1. TiZr2 (space group P6/mmm): r2SCAN+D3(BJ)-ATM density of electronic states g(E) within roughly 0.2 eV on either side of the Fermi level 0.999 states/eV per atom, mean Fermi velocity ⟨v_F⟩ 2.942 10⁵ m/s
2. monoclinic W₄Nb₃Mo (space group Cm, no. 8), -0.75% biaxial strain in the (001) plane: r2SCAN meta-GGA theoretical band gap E_g 0.00 eV
3. ScPdAg (space group P63/mmc): DFT-LDA density of electronic states g(E) within roughly 0.2 eV on either side of the Fermi level 0.627 states/eV per atom
4. bcc Mo: r2SCAN-L average volume per atom 15.8 Å^3/atom [experiment: volume = 15.57 Å³/atom (diffraction)]
5. rhombohedral Sc₂SeTe (space group R3m, no. 160): HSE06 hybrid DFT average volume per atom 22.8 Å^3/atom
6. tetragonal Ba₂SrRuO₆ (space group I4/m, no. 87): GGA-PBEsol (remark: not the ground state) min. optical phonon freq. at Γ (imag. as negative) 23.54 1/cm
7. Cd3Zn3Te5Se (space group Cm): DFT-LDA electron effective mass m* 0.37 m₀
8. cubic Ca₂RuH₆ (space group Fm-3m, no. 225), on the lattice of Sr2RuH6: r2SCAN meta-GGA theoretical E_g^dir 2.640 eV
9. tetragonal MgCdZn₂S₄ (space group I-42m, no. 121), +0.75% uniaxial strain along [110]: r2SCAN meta-GGA lattice parameter along the a axis 5.572 Å, c 11.21 Å, volumetric mass density 3.778 g cm⁻³, average nearest-neighbor distance 2.387 Å, min. Zn–1NN distance 2.354 Å, largest Zn–ligand distance in the first coordination shell 2.359 Å
10. orthorhombic Pt₂SeS (space group Fmmm, no. 69), -0.75% uniaxial strain along [100]: DD-r2SCANH theoretical band gap E_g 1.00 eV
11. trigonal GeSi₃ (space group P3m1, no. 156), at 4 GPa: GFN1-xTB (tight binding) average volume per atom 21.6 Å^3/atom
12. trigonal InAu₂ZnGa (space group P3m1, no. 156): r2SCAN meta-GGA min. optical phonon freq. at Γ (imag. as negative) 34.56 1/cm